Simulation summary

Calculations on Gd3Pd4Si4 (space group Immm) with r2SCAN+rVV10 (remark: the magnetic order is undecided) yield a highest magnetic moment on any atom of 7.12 Bohr magnetons, a magnetization of 0.44 T, a magnitude of the spin polarisation P at the Fermi energy of 26 % and an energy of the lowest non-ferromagnetic order relative to the ferromagnetic state of -1 meV per magnetic atom. Calculations on PrCo4B (space group P6/mmm) with DFT (r2SCAN) (remark: 4f moments left out; the magnetic order is undecided) yield a highest magnetic moment on any atom of 1.93 Bohr magnetons, a magnetization of 0.66 T and a magnitude of the spin polarisation P at the Fermi energy of 31 %. In experiments on it, the saturation moment per atom is 0.85 μB (CeCo4B type). With DFT (r2SCAN), we obtain for Sr2NiMoO6 (space group I4/m) a highest magnetic moment on any atom of 1.64 Bohr magnetons, a magnetization of 0.00 T and an energy of the lowest non-ferromagnetic order relative to the ferromagnetic state of -33 meV per magnetic atom. When it is measured, the ordered moment is 1.88 μB (for Ni, 20 K, neutron powder diffraction). Calculations on YNi3Ge2 (space group C2/m) with DFT (r2SCAN) (remark: the magnetic order is undecided) yield a highest magnetic moment on any atom of 0.30 Bohr magnetons, a magnetization of 0.05 T, a magnitude of the spin polarisation P at the Fermi energy of 1 % and an energy of the lowest non-ferromagnetic order relative to the ferromagnetic state of 1 meV per magnetic atom. Calculations on Sr7Mg16InO24 (space group Fmm2) with PBE0 (remark: the magnetic order is undecided) yield a highest magnetic moment on any atom of 0.15 Bohr magnetons and a magnetization of 0.02 T. Calculations on MgPd3P16F48 (space group F-43m) with r2SCAN+rVV10 (remark: the magnetic order is undecided) yield a highest magnetic moment on any atom of 0.06 Bohr magnetons, a magnetization of 0.02 T and a magnitude of the spin polarisation P at the Fermi energy of 100 %. Calculations on Y3Co13B2 (space group P6/mmm) with DFT (r2SCAN) yield a highest magnetic moment on any atom of 1.92 Bohr magnetons, a magnetization of 0.88 T, a magnitude of the spin polarisation P at the Fermi energy of 67 % and an energy of the lowest non-ferromagnetic order relative to the ferromagnetic state of 4 meV per magnetic atom. Calculations on Ba7Sr8NiO16 (space group C2/m) with DFT (r2SCAN) (remark: the magnetic order is undecided) yield a highest magnetic moment on any atom of 1.65 Bohr magnetons, a magnetization of 0.04 T and an energy of the lowest non-ferromagnetic order relative to the ferromagnetic state of 0.0 meV per magnetic atom. With r2SCAN+rVV10, we obtain for CoNb3Se8 (space group P-6m2) (remark: the magnetic order is undecided) a highest magnetic moment on any atom of 1.24 Bohr magnetons, a magnetization of 0.00 T, a magnitude of the spin polarisation P at the Fermi energy of 0.00 % and an energy of the lowest non-ferromagnetic order relative to the ferromagnetic state of -11 meV per magnetic atom. With DFT (r2SCAN), we obtain for ErNbSi (space group P4/nmm) (remark: 4f moments left out) a highest magnetic moment on any atom of 0.19 Bohr magnetons, a magnetization of 0.12 T and a magnitude of the spin polarisation P at the Fermi energy of 26 %. Calculations on Th2Ni7 (space group R-3m) with DFT (r2SCAN) (remark: the magnetic order is undecided) yield a highest magnetic moment on any atom of 0.28 Bohr magnetons, a magnetization of 0.06 T, a magnitude of the spin polarisation P at the Fermi energy of 42 % and an energy of the lowest non-ferromagnetic order relative to the ferromagnetic state of 0.0 meV per magnetic atom. Calculations on Gd(OH)2Cl (space group P21/m) with DFT (r2SCAN) yield a highest magnetic moment on any atom of 6.89 Bohr magnetons, a magnetization of 0.00 T and an energy of the lowest non-ferromagnetic order relative to the ferromagnetic state of -1 meV per magnetic atom. Calculations on Y7SbS5 (space group Cmcm) with r2SCAN+rVV10 yield a highest magnetic moment on any atom of 0.03 Bohr magnetons, a magnetization of 0.01 T and a magnitude of the spin polarisation P at the Fermi energy of 8 %. Calculations on Ba4Mn3O10 (space group Cmce) with r2SCAN+U yield a highest magnetic moment on any atom of 2.55 Bohr magnetons, a magnetization of 0.00 T and an energy of the lowest non-ferromagnetic order relative to the ferromagnetic state of -20 meV per magnetic atom. In experiments on it, the ordered moment is 2.23 μB (orthorhombic, zigzag chains of face-sharing trimers, powder, for Mn, neutron diffraction). With DFT (r2SCAN), we obtain for U3Pt3Sn4 (space group I-43d) a highest magnetic moment on any atom of 2.33 Bohr magnetons, a magnetization of 0.00 T, a magnitude of the spin polarisation P at the Fermi energy of 0.00 % and an energy of the lowest non-ferromagnetic order relative to the ferromagnetic state of -68 meV per magnetic atom. With r2SCAN+U+rVV10, we obtain for V6O13 (space group C2/m) (remark: the magnetic order is undecided) a highest magnetic moment on any atom of 0.79 Bohr magnetons, a magnetization of 0.22 T, a magnitude of the spin polarisation P at the Fermi energy of 100 % and an energy of the lowest non-ferromagnetic order relative to the ferromagnetic state of 1 meV per magnetic atom. Calculations on MnV2O4 (space group I41/amd) with DFT (r2SCAN) yield a highest magnetic moment on any atom of 3.91 Bohr magnetons, a magnetization of 0.15 T and an energy of the lowest non-ferromagnetic order relative to the ferromagnetic state of -48 meV per magnetic atom. Experimentally, MnV2O4 (Fd-3m) has an ordered moment of 4.2 μB (for Mn, roughly, at 5 K, by neutron diffraction, on a powder). Experimentally, MnV2O4 (spinel, Fd-3m) has a saturation moment per atom of 0.3 μB. Calculations on BaEr2NiO5 (space group Immm) with r2SCAN+U (remark: 4f moments left out) yield a highest magnetic moment on any atom of 1.60 Bohr magnetons, a magnetization of 0.00 T and an energy of the lowest non-ferromagnetic order relative to the ferromagnetic state of -60 meV per magnetic atom. Experimentally, it has an ordered moment of 7.9 μB (for Er, 4 K, neutron powder diffraction). Calculations on Ba3Mo2O8 (space group C2) with r2SCAN+U yield a highest magnetic moment on any atom of 0.42 Bohr magnetons, a magnetization of 0.00 T and an energy of the lowest non-ferromagnetic order relative to the ferromagnetic state of -1 meV per magnetic atom. With DFT (r2SCAN), we obtain for Sr5Mn5O13 (space group P4/m) a highest magnetic moment on any atom of 3.08 Bohr magnetons, a magnetization of 0.00 T and an energy of the lowest non-ferromagnetic order relative to the ferromagnetic state of -51 meV per magnetic atom. Calculations on LaZr15O32 (space group P1) with PBE0 (remark: the magnetic order is undecided) yield a highest magnetic moment on any atom of 0.75 Bohr magnetons and a magnetization of 0.02 T. Calculations on Y6Al3O (space group Cmc21) with r2SCAN+rVV10 (remark: the magnetic order is undecided) yield a highest magnetic moment on any atom of 0.07 Bohr magnetons, a magnetization of 0.03 T and a magnitude of the spin polarisation P at the Fermi energy of 9 %. With r2SCAN+U+rVV10, we obtain for Li4Ni3Sn(PO4)4 (space group Pm) (remark: the magnetic order is undecided) a highest magnetic moment on any atom of 1.72 Bohr magnetons, a magnetization of 0.08 T and an energy of the lowest non-ferromagnetic order relative to the ferromagnetic state of -7 meV per magnetic atom. With DFT (PBEsol), we obtain for TaMn3 (space group P3m1) a highest magnetic moment on any atom of 2.78 Bohr magnetons, a magnetization of 0.00 T, a magnitude of the spin polarisation P at the Fermi energy of 0.00 % and an energy of the lowest non-ferromagnetic order relative to the ferromagnetic state of -63 meV per magnetic atom. With DFT (r2SCAN), we obtain for Li5Ti7O16 (space group Pnnm) a highest magnetic moment on any atom of 0.31 Bohr magnetons, a magnetization of 0.00 T and an energy of the lowest non-ferromagnetic order relative to the ferromagnetic state of -9 meV per magnetic atom. With r2SCAN+rVV10, we obtain for Mn4FeGa (space group C2/m) a highest magnetic moment on any atom of 3.37 Bohr magnetons, a magnetization of 0.00 T, a magnitude of the spin polarisation P at the Fermi energy of 0.00 % and an energy of the lowest non-ferromagnetic order relative to the ferromagnetic state of -182 meV per magnetic atom. With DFT (r2SCAN), we obtain for Ti2ON (space group P4/mmm) (remark: the magnetic order is undecided) a highest magnetic moment on any atom of 0.34 Bohr magnetons, a magnetization of 0.00 T, a magnitude of the spin polarisation P at the Fermi energy of 0.00 % and an energy of the lowest non-ferromagnetic order relative to the ferromagnetic state of -2.3 meV per magnetic atom. With DFT (r2SCAN), we obtain for MnIr2Zn (space group Fm-3m) a highest magnetic moment on any atom of 3.49 Bohr magnetons, a magnetization of 0.00 T, a magnitude of the spin polarisation P at the Fermi energy of 0.00 % and an energy of the lowest non-ferromagnetic order relative to the ferromagnetic state of -126 meV per magnetic atom. Calculations on YbAgS2 (space group I41/amd) with r2SCAN+rVV10 yield a highest magnetic moment on any atom of 0.59 Bohr magnetons, a magnetization of 0.09 T, a magnitude of the spin polarisation P at the Fermi energy of 86 % and an energy of the lowest non-ferromagnetic order relative to the ferromagnetic state of 4 meV per magnetic atom. With DFT (r2SCAN), we obtain for ScMn4P2 (space group P42/mnm) a highest magnetic moment on any atom of 2.71 Bohr magnetons, a magnetization of 0.00 T, a magnitude of the spin polarisation P at the Fermi energy of 0.00 % and an energy of the lowest non-ferromagnetic order relative to the ferromagnetic state of -148 meV per magnetic atom. Calculations on LaGd7Nb8O32 (space group C2) with DFT (r2SCAN) (remark: the magnetic order is undecided) yield a highest magnetic moment on any atom of 6.88 Bohr magnetons, a magnetization of 0.13 T and an energy of the lowest non-ferromagnetic order relative to the ferromagnetic state of -1 meV per magnetic atom. Calculations on CaNiSi2O6 clinopyroxene with hybrid DFT (HSE06) yield a highest magnetic moment on any atom of 1.74 Bohr magnetons, a magnetization of 0.00 T and an energy of the lowest non-ferromagnetic order relative to the ferromagnetic state of -1 meV per magnetic atom.